DFT results

Q: What does WC give for TaNbRe2 (P2/m, No. 10)?
A: The theoretical electronic band gap is 0.00 eV.

Q: What does DFT (PBEsol) give for CeNi2As2 (I4/mmm)?
A: The length of lattice vector a is 4.005 Å, the c-axis length is 9.998 Å, the crystal density is 8.434 g cm⁻³ and the average nearest-neighbor distance is 2.489 Å.

Task: estimate the DFT (PBEsol) result for Ni4In (P-6m2, No. 187) (in the unit cell of Cu4In).
Answer: total magnetic moment per atom 0.41 μB/atom

Q: What does PBE+D3 give for GaAl2N2As (I-4m2) (remark: doubtful: it includes the strain energy of another functional's geometry)?
A: The formation energy per atom is -0.49 eV/atom.

Q: What does PBE+D3(BJ) give for InSbSe2Te (R3m, No. 160) (remark: without LO-TO splitting)?
A: The ω_max(Γ) is 187 cm⁻¹.

Task: estimate the CHGNet 0.3.0 (machine-learned potential) result for AuCuSn2 (P3m1, No. 156).
Answer: volume per atom 21.5 Å3/atom

Task: estimate the rev-vdW-DF2 result for WReS4 (P-6m2, No. 187) (external pressure of 4.5 GPa).
Answer: mean density of states in a window of roughly ±0.2 eV centred on EF 0.528 states/eV per atom and maximum local spin moment 0.000 Bohr magnetons

Task: estimate the PET-OMAD-S (machine-learned potential) result for chalcopyrite CuBS2 (+2.4% isotropic strain within the (001) plane).
Answer: strain energy per atom 8.154 meV atom⁻¹ and ⟨σ∥⟩ (tension positive) 3.911 GPa

Q: What does DFT-LDA give for CdInAlO4 (Imma, No. 74)?
A: The effective mass of electrons is 0.21 m_e.

Task: estimate the rev-vdW-DF2 result for W2SSeTe2 (P3m1, No. 156).
Answer: theoretical smallest valence-to-conduction band gap at the same k-point 0.370 eV

Q: What does AM05 give for MgZn3S4 (P3m1, No. 156) (-3.6% [0001] uniaxial strain, lateral dimensions fixed)?
A: The theoretical electronic band gap is 2.44 eV.
In experiments on Zn0.75Mg0.25S (alloy, P63mc), the band gap is 3.95 eV (film, 300 K, optical transmission).

Task: estimate the optB86b-vdW result for Fe3Co4Pd5 (Pmmm, No. 47) (in the unit cell of Fe3Co4Ni5).
Answer: total magnetic moment per atom 1.34 μB/atom

Q: What does WC give for AgCuAl6 (P-6m2, No. 187) (external pressure of 2.5 GPa)?
A: The mean density of states in a window of roughly ±0.2 eV centred on EF is 0.411 states/eV per atom.

Task: estimate the PET-OMat-S (machine-learned potential) result for Y2Li2MgSn (P-6m2, No. 187).
Answer: Hill shear modulus 22.17 GPa, VRH Young's modulus 56.10 GPa, Poisson's ratio (Voigt–Reuss–Hill average) 0.265, longitudinal wave velocity of the polycrystalline aggregate 4.270 km s⁻¹, polycrystalline shear wave velocity 2.414 km s⁻¹ and Debye characteristic temperature from elastic data 275.8 K

Task: estimate the DFT (PBE) result for Cu (Fm-3m).
Answer: crystal density 8.777 g cm⁻³, average nearest-neighbor distance 2.571 Å, length of lattice vector a 3.636 Å and mean bond length between the Cu site and its 12 nearest neighbours 2.571 Å
In the lab, Cu (Fm-3m) shows a density of 8.96 g/cm³ (fc cubic, 293 K) and a = 3.61 Å (cubic).

Q: What does SevenNet-0 (machine-learned potential) give for BaInBO3F2 (P-62c, No. 190)?
A: The volume per atom is 14.1 Å3/atom.

Task: estimate the DFT (PBE) result for PrLaMn4Si4 (P4/mmm, No. 123).
Answer: formation energy per atom -0.54 eV/atom

Task: estimate the DFT (PBEsol) result for NaBa4Bi3O (I4/mcm, No. 140) (+3% [001] uniaxial strain, lateral dimensions fixed) (remark: doubtful: the gap is so narrow that the bands may be inverted).
Answer: effective mass of electrons 0.39 m_e

Q: What does DFT (PBE) give for BaAlSiH (P3m1) (-0.5% biaxial strain in the (0001) plane) (remark: doubtful)?
A: The ε(0) is 19.6.

Q: What does DFT (PBEsol) give for cobalt monosilicide (CoSi) (P6_3/mmc, No. 194)?
A: The crystal density is 5.018 g cm⁻³, the average nearest-neighbor distance is 2.220 Å, the length of lattice vector a is 3.870 Å, the c-axis length is 4.441 Å and the smallest separation between any cobalt atom and another atom is 2.220 Å.
In experiments on CoSi (cubic, P213), the density is 6.65 g/cm³.

Task: estimate the LAK result for TaNb2SbO10 (P4mm, No. 99).
Answer: theoretical smallest valence-to-conduction band gap at the same k-point 1.650 eV

Q: What does PBE+D3(BJ) give for HfZrCl8 (P2) (+2% biaxial strain in the (100) plane, other dimensions held) (remark: doubtful)?
A: The direction-averaged hole mass mh (harmonic mean) is 2.279 m_e.

Task: estimate the r2SCAN meta-GGA result for GeSi7 (Pmm2, No. 25) (external pressure of 2 GPa).
Answer: volume per atom 20.0 Å3/atom

Task: estimate the DFT-LDA result for Co2RuSi (Fm-3m) (remark: doubtful).
Answer: mean density of states in a window of roughly ±0.2 eV centred on EF 1.632 states/eV per atom